| Crystal | Symmetry | Theory | Result | experimental value |
|---|---|---|---|---|
| Sc2AlN3 | Cmc21 | PET-OMat-S (machine-learned potential) | isotropic shear modulus μ (Hill approximation) 69.05 GPa; VRH-averaged elastic modulus E 180.2 GPa | - |
| PbSnSSe | R3m | MACE-MPA-0 (machine-learned potential) | isotropic shear modulus μ (Hill approximation) 19.28 GPa; VRH-averaged elastic modulus E 50.61 GPa; stiffness matrix element C11 71.63 GPa; stiffness matrix element C12 29.09 GPa; stiffness matrix element C13 36.56 GPa; stiffness matrix element C33 58.13 GPa | - |
| Hf3TiC4 | R-3m | SevenNet-l3i5 (machine-learned potential) | isotropic shear modulus μ (Hill approximation) 174.8 GPa; VRH-averaged elastic modulus E 423.0 GPa; stiffness matrix element C11 476.8 GPa; stiffness matrix element C12 126.9 GPa; stiffness matrix element C13 136.6 GPa; stiffness matrix element C33 434.3 GPa | - |
| TlGaSSe | P3m1 | SevenNet-0+D3(BJ) (machine-learned potential) | isotropic shear modulus μ (Hill approximation) 11.85 GPa; VRH-averaged elastic modulus E 32.11 GPa; stiffness matrix element C11 66.86 GPa; stiffness matrix element C12 36.76 GPa; stiffness matrix element C13 20.74 GPa; stiffness matrix element C33 50.24 GPa | - |
| KRbAgAlF6 | F-43m | DFT-PBEsol | isotropic shear modulus μ (Hill approximation) 14.98 GPa; VRH-averaged elastic modulus E 41.22 GPa; highest phonon frequency at q = 0 for the cell used in the calculation 555.6 cm^-1; Voigt-Reuss-Hill Poisson ratio ν_VRH 0.376; polycrystalline longitudinal sound velocity 4.263 km s⁻¹; v_t (polycrystal) 1.900 km s⁻¹ | - |
| MgZnSnGeO6 | R3 | rigid-ion Morse (force field) | isotropic shear modulus μ (Hill approximation) 73.73 GPa; VRH-averaged elastic modulus E 192.0 GPa; stiffness matrix element C11 329.7 GPa; stiffness matrix element C12 129.2 GPa; stiffness matrix element C13 78.90 GPa; stiffness matrix element C33 246.9 GPa | - |
| Sr2ScVO6 | I4/m | DFT-PBE | isotropic shear modulus μ (Hill approximation) 49.84 GPa; VRH-averaged elastic modulus E 134.8 GPa; stiffness matrix element C11 257.7 GPa; stiffness matrix element C12 83.53 GPa; stiffness matrix element C13 102.8 GPa; stiffness matrix element C33 281.0 GPa | - |
| Sn5Si3Ge2 | R3m | PET-OMat-S (machine-learned potential) | isotropic shear modulus μ (Hill approximation) 24.62 GPa; VRH-averaged elastic modulus E 62.56 GPa; stiffness matrix element C11 75.69 GPa; stiffness matrix element C12 25.85 GPa; stiffness matrix element C13 28.66 GPa; stiffness matrix element C33 94.01 GPa | - |
| Ti6CN5 | Cmmm | SevenNet-0 (machine-learned potential) | isotropic shear modulus μ (Hill approximation) 154.5 GPa; VRH-averaged elastic modulus E 390.8 GPa | - |
| L10 AgAu | P4/mmm | EAM (force field) | isotropic shear modulus μ (Hill approximation) 34.50 GPa; VRH-averaged elastic modulus E 95.48 GPa; mixing energy relative to Au and Ag in the Fm-3m structure 1.001 meV/atom | - |
| rock-salt CaS | Fm-3m | vdW-DF-cx | isotropic shear modulus μ (Hill approximation) 42.79 GPa; VRH-averaged elastic modulus E 104.1 GPa; stiffness matrix element C11 141.9 GPa; stiffness matrix element C12 20.85 GPa; stiffness matrix element C44 33.83 GPa; Voigt-Reuss-Hill Poisson ratio ν_VRH 0.216 | - |
| HfTiNbN3 | Imm2 | MACE-MPA-0 (machine-learned potential) | isotropic shear modulus μ (Hill approximation) 90.50 GPa; VRH-averaged elastic modulus E 243.6 GPa; Voigt-Reuss-Hill Poisson ratio ν_VRH 0.346; polycrystalline longitudinal sound velocity 6.447 km s⁻¹; v_t (polycrystal) 3.129 km s⁻¹; elastic Debye temperature θ_D 473.3 K | - |
| LiCo3Fe3Si3Ge | R3m | PET-OMat-S (machine-learned potential) | isotropic shear modulus μ (Hill approximation) 78.53 GPa; VRH-averaged elastic modulus E 204.0 GPa; stiffness matrix element C11 297.6 GPa; stiffness matrix element C12 131.4 GPa; stiffness matrix element C13 83.03 GPa; stiffness matrix element C33 332.3 GPa | - |
| Al2InGaO6 | R3 | MACE-MPA-0+D3(BJ) (machine-learned potential) | isotropic shear modulus μ (Hill approximation) 104.2 GPa; VRH-averaged elastic modulus E 266.7 GPa; stiffness matrix element C11 382.9 GPa; stiffness matrix element C12 162.8 GPa; stiffness matrix element C13 110.8 GPa; stiffness matrix element C33 302.8 GPa | - |
| Cd4HgTe5 | R3m | MACE-MPA-0 (machine-learned potential) | isotropic shear modulus μ (Hill approximation) 12.30 GPa; VRH-averaged elastic modulus E 32.89 GPa; stiffness matrix element C11 54.63 GPa; stiffness matrix element C12 25.66 GPa; stiffness matrix element C13 21.33 GPa; stiffness matrix element C33 57.46 GPa | - |
| PtNiAl2 | P21 | PET-OMat-S (machine-learned potential) | isotropic shear modulus μ (Hill approximation) 77.55 GPa; VRH-averaged elastic modulus E 201.1 GPa; Voigt-Reuss-Hill Poisson ratio ν_VRH 0.297; polycrystalline longitudinal sound velocity 5.359 km s⁻¹; v_t (polycrystal) 2.881 km s⁻¹; elastic Debye temperature θ_D 400.5 K | - |
| Cu | - | MACE-MPA-0 (machine-learned potential) | isotropic shear modulus μ (Hill approximation) 45.76 GPa; VRH-averaged elastic modulus E 122.9 GPa; stiffness matrix element C11 157.6 GPa; stiffness matrix element C12 117.4 GPa; stiffness matrix element C44 78.57 GPa; Voigt-Reuss-Hill Poisson ratio ν_VRH 0.343 | shear modulus = 46 GPa (99.90% pure), Young's modulus = 120 GPa (fcc), C11 = 166.1 GPa (fcc, single crystal, 298 K), C12 = 120.9 GPa (fcc, 300 K, electromagnetic acoustic resonance), C44 = 75.4 GPa (single crystal, 298 K, adiabatic), Poisson's ratio = 0.35 (298 K) |
| Zr3Sn3N8 | R-3m | PET-OMat-S (machine-learned potential) | isotropic shear modulus μ (Hill approximation) 87.24 GPa; VRH-averaged elastic modulus E 223.3 GPa; stiffness matrix element C11 314.5 GPa; stiffness matrix element C12 106.3 GPa; stiffness matrix element C13 91.48 GPa; stiffness matrix element C33 315.3 GPa | - |
| InGa5As2PSb3 | Cm | SevenNet-l3i5 (machine-learned potential) | isotropic shear modulus μ (Hill approximation) 23.56 GPa; VRH-averaged elastic modulus E 60.26 GPa; highest phonon frequency at q = 0 for the cell used in the calculation 319.9 cm^-1; ΔE_mix vs. Cm InGa5As3Sb3 and Cm InGa5P3Sb3 -1.442 meV/atom | - |
| Mg3Ag | Immm | MACE-MPA-0 (machine-learned potential) | isotropic shear modulus μ (Hill approximation) 15.63 GPa; VRH-averaged elastic modulus E 41.98 GPa; highest phonon frequency at q = 0 for the cell used in the calculation 262.5 cm^-1; Voigt-Reuss-Hill Poisson ratio ν_VRH 0.343; polycrystalline longitudinal sound velocity 4.212 km s⁻¹; v_t (polycrystal) 2.061 km s⁻¹ | - |
| Bi4SSe3Te2 | C2/m | PET-MAD-S 1.6+D3(BJ) (machine-learned potential) | isotropic shear modulus μ (Hill approximation) 19.32 GPa; VRH-averaged elastic modulus E 48.68 GPa | - |
| HfMoN2 | P-6m2 | PET-OMat-S (machine-learned potential) | isotropic shear modulus μ (Hill approximation) 124.9 GPa; VRH-averaged elastic modulus E 327.2 GPa; stiffness matrix element C11 439.6 GPa; stiffness matrix element C12 185.3 GPa; stiffness matrix element C13 208.2 GPa; stiffness matrix element C33 505.2 GPa | - |
| MgZn3SnSiO8 | R3m | DFT-PBEsol | isotropic shear modulus μ (Hill approximation) 54.18 GPa; VRH-averaged elastic modulus E 147.0 GPa; highest phonon frequency at q = 0 for the cell used in the calculation 755.9 cm^-1; ΔE_mix vs. F-43m Mg4SnSiO8 and F-43m Zn4SnSiO8 -3.469 meV/atom; Voigt-Reuss-Hill Poisson ratio ν_VRH 0.356; polycrystalline longitudinal sound velocity 6.612 km s⁻¹ | - |
| SnSi2Ge3 | Cmc21 | DFT-r2SCAN | isotropic shear modulus μ (Hill approximation) 53.25 GPa; VRH-averaged elastic modulus E 128.7 GPa; highest phonon frequency at q = 0 for the cell used in the calculation 407.1 cm^-1; ΔE_mix vs. P63mc SiGe and P63mc SnGe 10.54 meV/atom; Voigt-Reuss-Hill Poisson ratio ν_VRH 0.208; estimated Vickers hardness (empirical correlation) 8.040 GPa | - |